First-principles data

Na2SrSnO4 (P-6m2) by MACE-MPA-0 (machine-learned potential) -> V/N 16.6 Å³ per atom
cubic SrTiO3 (Pm-3m), at 2 GPa by DFT-LDA -> electron effective mass 0.53 m_e; vs measured: SrTiO3 (Pm-3m): electron mass 1.8 mₑ (roughly, a density-of-states mass, at light doping, below 9 K, from the electronic specific heat, on Nb-doped single crystals)
rutile GeO2, started as rutile by PBE+D3(BJ) -> calculated VBM–CBM gap 1.42 eV; vs measured: band gap 4.68 eV (rutile)
LuOBr (P4/nmm) by DFT (PBEsol) -> V/N 19.4 Å³ per atom; vs measured: volume 19.73 Å³/atom (293 K, diffraction)
ZrC (Fm-3m), on the lattice of TaC by DFT (PBEsol) (remark: without LO-TO splitting) -> highest-frequency Γ mode without LO–TO splitting 575 cm^-1
B4N3Sb (Pmm2) by DFT (PBE) -> average DOS within approximately ±0.2 eV of the Fermi level 0.131 states/eV per atom
Si2CGe (P3m1), +0.5% biaxial strain in the (0001) plane by DFT (PBE) -> calculated VBM–CBM gap 0.00 eV
Cd3Ta (I4/mmm), at 8 GPa by optB88-vdW -> average DOS within approximately ±0.2 eV of the Fermi level 0.804 states/eV per atom, average v_F 3.544 10⁵ m/s
CsCl-type CaTl (Pm-3m), +2.25% shear strain between [001] and [110] by PET-OMat-S (machine-learned potential) -> ΔE vs. the undeformed cell 1.320 meV atom⁻¹, τ 0.623 GPa
HgZn3S3Se (P3m1), +1% uniaxial strain along [1-100] by Stillinger-Weber (force field) -> ΔE vs. the undeformed cell 0.572 meV atom⁻¹, uniaxial normal stress (compression negative) 0.843 GPa
gamma-P3N5 (Imm2), +2.4% biaxial strain in the (001) plane by DFT (PBEsol) -> electron effective mass 0.74 m_e
Sr2ZrSnO6 (I4/m) by DFT (PBE) -> E_form -2.75 eV/atom